{"formula": "1T-SnSe2", "sg": "P-3m1", "xc": "PBE+D3(BJ)", "V/N [Å³/atom]": 25.5, "measured": "volume = 25.74 Å³/atom (diffraction)"}
{"formula": "CdHgSTe", "sg": "P2", "case": "bismuth replacing tellurium (Bi_Te) (next to 2 Cd and 2 Hg), on 1 of 6 sublattice sites", "xc": "MACE-MPA-0 (machine-learned potential)", "ΔE_sub [eV]": 0.67}
{"formula": "CsAgCl2", "sg": "Cmcm", "case": "(001) surface, 5.8 Å film", "xc": "PBE+D4", "valence band maximum below the vacuum level [eV]": 5.45}
{"formula": "(11-20)-oriented Al5PAs3Sb surface", "sg": "R3m", "case": "film 6.1 angstroms in thickness", "xc": "HSE06", "theoretical band gap [eV]": 0.77}
{"formula": "ordered Hg0.4Zn0.6S", "case": "film with its surfaces parallel to the (11-20) planes, ~8 Å thick, indexed on the ordered crystal's axes, outermost S replaced by Se", "xc": "PBEsol", "valence band maximum below the vacuum level [eV]": 5.78}
{"formula": "anti-ThCr2Si2-type La2BiO2", "case": "neutral bismuth vacancy (V_Bi), supercell size: 25 atoms", "xc": "LAK", "mean density of states in a window of roughly ±0.4 eV centred on E_F [states/eV per atom]": 0.216}
{"formula": "rock-salt LaTe", "sg": "Fm-3m", "case": "(110) surface, 9.0 Å film", "xc": "r2SCAN", "mean nearest-neighbour (NN) spacing [Å]": 3.175, "separation of the film's two opposite outermost atomic planes [Å]": 7.149, "smallest interatomic separation [Å]": 3.096}
{"formula": "Sr2CuO3", "sg": "Immm", "case": "(100) surface, 3.6 Å film", "xc": "BLYP", "mean density of states in a window of roughly ±0.2 eV centred on E_F [states/eV per atom]": 0.349}
{"formula": "(100)-oriented MnP-type CrP surface", "sg": "Pnma", "case": "film 7.9 angstroms in thickness", "xc": "r2SCAN", "remark": "doubtful: it includes the strain energy of another functional's geometry", "surface energy σ [J/m2]": 2.72}
{"formula": "CoNi3Si4", "sg": "R3", "case": "gallium replacing silicon (Ga_Si) (next to 1 Co, 6 Ni and 6 Si), on 1 of 16 sublattice sites", "xc": "r2SCAN", "mean density of states in a window of roughly ±0.4 eV centred on E_F [states/eV per atom]": 0.283}
{"formula": "NaAg2Br2I", "sg": "P3m1", "case": "neutral iodine vacancy (V_I), supercell size: 24 atoms", "xc": "HSE06", "remark": "doubtful", "total spin magnetic moment of the cell [μ_B]": 0.500, "largest atomic spin magnetic moment [μ_B]": 0.052}
{"formula": "Mg3ZnSe2S2", "sg": "P4/mmm", "xc": "SevenNet-l3i5 (machine-learned potential)", "remark": "doubtful: the cell and its end members may not have kept one structure", "Mg3ZnS4–Mg3ZnSe4 mixing energy (Pm-3m endmembers as reference) [meV per atom]": 10.51}